RbNaSnF6 (Pbcn): calculated and measured properties

Volume. Calculations give 15.58 Å³/atom with r2SCAN+rVV10 and 16.07 Å³/atom with DFT (r2SCAN). Measurements give 16.30 Å³/atom (diffraction).